rev-vdW-DF2 gives InGa3S4 (P3m1) (+2% biaxial strain in the (0001) plane, other dimensions held) a hole effective mass (harmonic mean over directions) of 0.324 m₀, an elastic strain energy of 6.177 meV per atom and an average in-plane normal stress (+ tensile, − compressive) of 2.253 GPa.

DFT (LDA) gives monoclinic TiPtS$_4$ (C2/m, #12) (remark: doubtful: it includes the strain energy of another functional's geometry) an E$_{form}$ of -1.01 eV atom⁻¹.

MACE-MPA-0 (machine-learned potential) predicts that trigonal PbHg$_5$SeTe$_5$ (P3m1, #156) has an E$_{form}$ of -0.19 eV atom⁻¹.

DFT-PBE predicts that HfZrV2Si4 (Pm) has a volume per atom of 15.4 Å3/atom.

DFT-r2SCAN gives monoclinic ordered In$_{0.75}$Ga$_{0.25}$N (Pm, #6) (+3% axial strain along [010] at fixed cross-section) an elastic strain energy of 9.317 meV per atom and a uniaxial stress (+ tensile, − compressive) of 6.730 GPa.

DFT-PBE gives D022 tantalum trialuminide (+2% [001] uniaxial strain) (remark: without LO-TO splitting) an ω$_{max}$(Γ) of 350 cm^-1.

DFT-PBEsol gives tetragonal CuPTe2 (P-4m2, #115) a theoretical density of 5.881 g cm⁻³, an avg. NN distance r$_{NN}$ of 2.584 Å, a unit-cell edge length a of 4.625 Å, a unit cell dimension c of 4.617 Å and an avg. NN distance at the P site (4 neighbors) of 2.583 Å.

DFT (LDA) predicts that tetragonal Zr$_2$Ni (I4/mcm, #140) has a volume per atom of 17.2 Å3/atom. Experimentally, it has a volume of 18.47 Å³/atom (diffraction).

PBE+D3(BJ) gives trigonal SnVS$_3$Se (P3m1, #156) a magnetic moment per atom of 0.05 μ_B/atom.

PBEsol+D3(BJ) predicts that a sheet of GaTe (+3% uniaxial strain in its plane, at right angles to a shortest lattice vector) has a calculated bandgap energy of 1.48 eV.

DFT-PBEsol gives rhombohedral Au$_5$Ga (R32, #155) ((11$\bar{2}$0) in-plane biaxial strain of -1%) a strain perpendicular to the (11$\bar{2}$0) plane of 1.814 %.

DFT-PBEsol gives tetragonal Na$_4$BaS$_2$Cl$_2$ (P4/mmm, #123) (remark: without LO-TO splitting) an ω$_{max}$(Γ) of 321 cm^-1.

PET-OMat-S (machine-learned potential) predicts that trigonal Mn$_3$Co$_6$Al$_2$Sb (P$\bar{3}$m1, #164) has a volume per atom of 12.2 Å3/atom.

DFT (LDA) gives tetragonal SnZnTe$_2$ (I4/mcm, #140) a unit-cell edge length a of 7.496 Å, a unit cell dimension c of 7.214 Å, a theoretical density of 7.198 g cm⁻³ and an avg. NN distance r$_{NN}$ of 3.013 Å.

DFT-r2SCAN gives B2 cobalt aluminide (Pm$\bar{3}$m, #221) ((110) in-plane biaxial strain of +0.5%) (remark: without LO-TO splitting) an ω$_{max}$(Γ) of 349 cm^-1.

SCAN gives tetragonal CaLaSn$_6$ (P4/mmm, #123) ((110) in-plane biaxial strain of +2%) a calculated bandgap energy of 0.00 eV.

SevenNet-l3i5 (machine-learned potential) predicts that cubic niobium nitride (Fm$\bar{3}$m, #225) (remark: without LO-TO splitting) has an ω$_{max}$(Γ) of 372 cm^-1.

DFT-PBEsol predicts that orthorhombic LiC (Immm, #71) ((001) in-plane biaxial strain of +4.5%) (remark: without LO-TO splitting) has an ω$_{max}$(Γ) of 1858 cm^-1. In the lab, unstrained LiC (Immm) shows a highest zone-centre phonon of 1872 cm⁻¹ (powder, Raman at room temperature).

DFT-r2SCAN gives monoclinic scandium oxide (C2/m, #12) a theoretical density of 3.809 g cm⁻³, an avg. NN distance r$_{NN}$ of 2.032 Å, a unit-cell edge length a of 11.82 Å, a b lattice parameter of 3.152 Å, a unit cell dimension c of 6.755 Å and a β angle of the conventional unit cell of 107.2 deg. In experiments on Sc2O3 (cubic, Ia-3), the density is 3.91 g/cm³ (single crystal).

PET-OMAD-S (machine-learned potential) gives SbNb2VO10 (Pm) a volume per atom of 13.1 Å3/atom.

DFT-PBEsol gives orthorhombic Mn$_2$Fe$_3$Co$_3$ (Pmm2, #25) (+3.6% axial strain along [100] at fixed cross-section) (remark: doubtful) an avg. NN distance r$_{NN}$ of 2.398 Å, a shortest Fe–neighbor distance in the first coordination shell of 2.381 Å and a distance from iron to the furthest atom in its first coordination sphere of 2.520 Å.

PBE+U predicts that Co2CrO5 (Cmcm) has a magnetic moment per atom of 0.25 μ_B/atom.

DFT-PBE gives tetragonal ordered Cs$_{0.6}$Na$_{0.4}$Cl (P4/mmm, #123) a calculated smallest valence-to-conduction band gap at the same k-point of 4.405 eV.

mBJ gives tetragonal Al$_3$PAs$_2$ (I$\bar{4}$m2, #119) a hole effective mass (harmonic mean over directions) of 0.338 m₀.